ordered AlP0.5As0.5 (R3m, #160), (0001) in-plane biaxial strain of +2% by GGA-PBE → volume 22.9 Å³ per atom
ordered In1.5Al0.5O3 (R3, #146), (11-20) in-plane biaxial strain of +0.5% by GGA-PBEsol → volume 11.6 Å³ per atom
YGdO3 (P3m1), +1% uniaxial strain along [1-100] by GGA-PBEsol → volume 13.6 Å³ per atom
zinc-blende Si0.5Ge0.5 (F-43m, #216), (110) in-plane biaxial strain of +2.4% by Tersoff (force field) → volume 22.0 Å³ per atom
Ni4PtFe3 (P4/mmm, #123) by GGA-PBEsol → volume 11.4 Å³ per atom
Pd2AuIn (Fm-3m) by GGA-PBE → volume 17.2 Å³ per atom
BiK2CPO7 (P21/m, #11) by PET-MAD-S 1.6 (machine-learned potential) → volume 17.1 Å³ per atom
MoRe3O12 (P4/mmm, #123) by vdW-DF-C09 → volume 13.3 Å³ per atom
W2LiNaO4 (C2/m, #12), +4.5% strain applied along the [010] axis by GGA-PBEsol → volume 10.2 Å³ per atom
AlGa2ScO6 (Cm, #8) by MACE-MPA-0 (machine-learned potential) → volume 10.7 Å³ per atom
NiCoSi2 (P21, #4), -3.6% strain applied along the [100] axis by PET-OMAD-S (machine-learned potential) → volume 10.7 Å³ per atom
Re3O4 (R-3m, #166), at 9 GPa by MACE-MPA-0 (machine-learned potential) → volume 10.1 Å³ per atom
rock-salt GeSe (Fm-3m), +3% biaxial strain in the (001) plane by MACE-MPA-0 (machine-learned potential) → volume 23.9 Å³ per atom [lab value: unstrained GeSe (Pnma): volume = 22.57 Å³/atom (diffraction)]
ordered Sn0.2Si0.3Ge0.5 (R3m, #160), -4.5% strain applied along the [1-100] axis by GGA-PBE → volume 24.5 Å³ per atom
platinum(IV) sulfide (P-3m1, #164), (0001) in-plane biaxial strain of -1% by GFN1-xTB (tight binding) → volume 16.0 Å³ per atom [lab value: unstrained PtS2 (P-3m1): volume = 18.26 Å³/atom (diffraction)]
Al2Co3GeO8 (Imm2, #44), -1.5% strain applied along the [100] axis by rigid-ion Morse (force field) → volume 9.8 Å³ per atom